How well do first-principles methods describe orthorhombic LaTiO3?

Static dielectric constant. Calculations give 23.7 with PBEsol+U. Measurements give 20 (in the basal plane, dielectric spectroscopy).

Volume. Calculations give 12.46 Å³/atom with HSE06 hybrid DFT, 12.31 Å³/atom with PET-OMAD-S (machine-learned potential), 11.75 Å³/atom with DFT-LDA, 12.54 Å³/atom with SevenNet-l3i5 (machine-learned potential), 12.52 Å³/atom with MACE-MPA-0 (machine-learned potential), 12.6 Å³/atom with PET-OMat-S (machine-learned potential), 12.04 Å³/atom with GGA-PBEsol, 12.19 Å³/atom with r2SCAN+D3(BJ)-ATM, 12.61 Å³/atom with r2SCAN+U, 12.63 Å³/atom with CHGNet 0.3.0 (machine-learned potential), 12.5 Å³/atom with GGA-PBE, 12.44 Å³/atom with r2SCAN meta-GGA, 12.27 Å³/atom with PET-MAD-S 1.6 (machine-learned potential) and 12.31 Å³/atom with r2SCAN+rVV10. Experiment gives 12.52 Å³/atom (diffraction).

Néel temperature. Calculations give 40 K with r2SCAN+U. In the lab it is 146 K (orthorhombic distorted perovskite, neutron and x-ray diffraction).

Band gap. Calculations give 0.00 eV with DFT-LDA, 0.00 eV with r2SCAN+D3(BJ)-ATM, 0.00 eV with GGA-PBEsol, 1.72 eV with HSE06 hybrid DFT, 2.10 eV with GW (G₀W₀@HSE06), 0.00 eV with LAK, 0.00 eV with optB88-vdW, 0.00 eV with GGA-PBE, 1.05 eV with r2SCAN+U, 1.25 eV with r2SCANh, 0.00 eV with TM, 0.00 eV with MS-PBEl, 0.00 eV with PBEsol+DMFT and 0.00 eV with r2SCAN meta-GGA. Experiment gives 0.2 eV (300 K, optical conductivity) and 0.1 eV (300 K, optical conductivity).

Highest zone-center phonon (calculated without LO-TO splitting). Calculations give 655 cm⁻¹ with r2SCAN+U and 667 cm⁻¹ with PBEsol+U. Experiment gives 655 cm⁻¹ (300 K, polarized micro-Raman).